Er4NiCd (F-43m): calculated and measured properties

Lattice constant a
- calculated, DFT (PBE): 13.36 Å
- experiment: 13.333 Å (Guinier powder X-ray diffraction)